Within HSE, neutral antisite scandium on the yttrium sublattice in YScPd (P31m) (27-atom cell) is found to have a DOS near E_F (about ±0.4 eV) of 0.805 states/eV per atom. Cadmium substituting for aluminum (site 2 of 2) in ordered Ga₀.₄Al₀.₆N (Imm2) (1 in 15) was studied in BEEF-vdW (remark: doubtful: it includes the strain energy of another functional's geometry), where its energy of substitution equals 5.97 eV. TaNbP2 (Pc) was studied in GGA-PBEsol (remark: without LO-TO splitting), where its highest optical phonon frequency at Γ equals 416 1/cm. Within HSEsol, the (11-20) surface of CsICl6 (R-3m) (10.0 Å film) is found to have an ionization energy of 7.75 eV. Ti₃Fe₂Al (P4/mmm) was studied in PBEsol+DMFT, where its max. long-lived d moment (PM state) equals 0.272 Bohr magnetons, its largest equal-time local magnetic moment of any d shell equals 1.697 Bohr magnetons and its mass enhancement m*/m equals 1.343. A (100)-oriented slab of Ni₂AgSn (about 9 Å thick ({0001} on the underlying hexagonal axes)) was studied in HSE12, where its E_vac − E_F equals 4.68 eV. a (100)-oriented TiB surface (Cmcm) (6.5 Å film) was studied in r²SCAN, where its surface energy equals 3.43 J/m2. As substituting for P in CaAuP (P63/mmc) (1 in 8) was studied in HSE (remark: doubtful: it includes the strain energy of another functional's geometry), where its energy of substitution equals -0.03 eV. Within HSE06+D3, a 2D form of TiP₂S₆ (R3) (2 layers) is found to have a computed band gap E_g of 2.32 eV. Within r²SCAN, manganese substituting for iron in FeCo₇ (Fm3̄m) (1 in 4) is found to have a DOS near E_F (about ±0.4 eV) of 0.658 states/eV per atom, a spin polarisation in the vicinity of the Fermi level of -61.06 % and a maximum local spin moment of 3.422 Bohr magnetons. GaAl₅N₃As₃ (P1) was studied in HSE, where its DOS near E_F (about ±0.4 eV) equals 0.116 states/eV per atom. Within r²SCAN, Ge is found to have a cell volume per atom of 22.9 Å^3/atom. Experiment gives it a volume of 22.64 Å³/atom (298 K, diffraction).